DFT results

SC16 AlAs / PET-OMat-S (machine-learned potential) / G_VRH: 37.02 GPa / aggregate Young's modulus Y (VRH): 93.13 GPa / elastic constant C11: 113.1 GPa / elastic constant C12: 39.62 GPa / elastic constant C44: 37.21 GPa / Poisson's ratio from the Hill-averaged bulk and shear moduli: 0.258; vs experimental value: AlAs (F-43m): shear modulus = 42.4 GPa, Young's modulus = 116 GPa, Poisson's ratio = 0.27
monoclinic Ta4Pd3Au [Pm], +1% (100) biaxial strain / r2SCAN / atomic volume: 16.9 A^3/atom
Li2MoF6 [P312] / rSCAN / magnetization M: 0.22 μ_B/atom
monoclinic H2MnO2 [C2/m], -1% (001) biaxial strain / rev-vdW-DF2 / largest H–ligand distance in the first coordination shell: 0.980 Å / εzz (z normal to the (001) plane): 0.758 %
tetragonal CsRbPtCl4Br2 [I-4m2] / HSEsol / lowest zone-center optical phonon frequency (negative if imaginary): 35.98 cm⁻¹
tetragonal Zr2IrNi3Si4 [P-4m2], -0.5% (001) biaxial strain / PBEsol / D(E) averaged from about 0.2 eV below to about 0.2 eV above EF: 0.406 states/eV per atom
tetragonal GeS2 [P42/nmc] / r²SCAN+D3(BJ) / atomic volume: 22.2 A^3/atom; vs experimental value: GeS2 (I-42d): volume = 22.88 Å³/atom (diffraction)
orthorhombic Nb2Co2GeGa [Pmc21] / r2SCAN / atomic volume: 14.0 A^3/atom
rhombohedral NbNi2Si3 [R3m] / PET-OMat-S (machine-learned potential) / G_VRH: 65.01 GPa / aggregate Young's modulus Y (VRH): 171.3 GPa / elastic constant C11: 240.7 GPa / elastic constant C12: 107.0 GPa / elastic constant C13: 113.0 GPa / elastic constant C33: 264.8 GPa
monoclinic LaYSi2O7 [C2/c], C2 site ordering, fraction of unlike pairs = 33% / HSE06 / theoretical band gap: 6.39 eV
Ba2IrO4 [I4/mmm] / SevenNet-l3i5 (machine-learned potential) / bulk modulus: 109 GPa
Ga2SiO5 [Pnma], at 9 GPa / HSE06+BSE / real part of the complex refractive index at 589 nm with excitonic effects: 1.802
orthorhombic Hf2TaNiSi4 [Pmm2] / PBEsol+DMFT / largest screened d-shell local moment in the paramagnetic phase: 0.000 Bohr magnetons / maximum instantaneous local moment of a d shell: 0.965 Bohr magnetons / ratio of the quasiparticle effective mass to the band mass: 1.017
KNa2AsO4 [I222], on the lattice of KAg2AsO4 / PBEsol / mean nearest-neighbor separation: 2.017 Å / mean Na-site bond distance (CN = 4): 2.318 Å
monoclinic NbMo3SSe7 [Pm] / r²SCAN+D3(BJ) / formation enthalpy: -0.83 eV per atom
triclinic C18H22As2O4 [P-1] / LDA (remark: doubtful: it includes the strain energy of another functional's geometry) / formation enthalpy: -0.23 eV per atom